tetragonal Sc$_4$P$_3$Se (space group #139) was studied in DFT-PBEsol, where its volume equals 18.4 Å³/atom.
hexagonal Ta$_2$TiN$_3$ (space group #194) was studied in PET-MAD-S 1.6 (machine-learned potential), where its volume equals 10.4 Å³/atom.
tetragonal Sr$_3$Sc$_2$O$_6$ (space group #139) (biaxially strained by +1.2% in the (001) plane) was studied in vdW-DF3-opt1, where its volume equals 15.0 Å³/atom.
Br6K2LaRb (space group No. 146) was studied in DFT-PBEsol, where its volume equals 40.5 Å³/atom.
monoclinic BaSrLaNbO$_6$ (space group #8) was studied in DFT-PBEsol, where its volume equals 15.3 Å³/atom.
V4In3 (space group P6/mmm) was studied in HSE03 (remark: not the ground state; doubtful), where its volume equals 17.4 Å³/atom.
trigonal SiC (space group #156) (biaxially strained by +3% in the (11-20) plane) was studied in DFT-PBEsol, where its volume equals 10.9 Å³/atom. Measurements on unstrained SiC (R3m) find a volume of 10.35 Å³/atom (diffraction).
Within PET-OMAD-S (machine-learned potential), tetragonal BaAu$_2$In$_2$ (space group #139) is found to have a volume of 25.5 Å³/atom. As measured, BaAu2In2 (Pnma) has a volume of 25.51 Å³/atom (293 K, diffraction).
TaHfRu6 (space group P4/mmm) was studied in PET-OMAD-S (machine-learned potential), where its volume equals 14.6 Å³/atom.
Within DFT-PBEsol, rhombohedral SrAs$_2$Sc$_2$O$_7$ (space group #155) is found to have a volume of 17.7 Å³/atom.
Within r2SCAN+SOC, cubic TaNb$_6$Zn (space group #200) is found to have a volume of 17.8 Å³/atom.
monoclinic Sc$_6$BiSb$_3$Te$_2$ (space group #5) was studied in DFT-HSE06, where its volume equals 25.4 Å³/atom.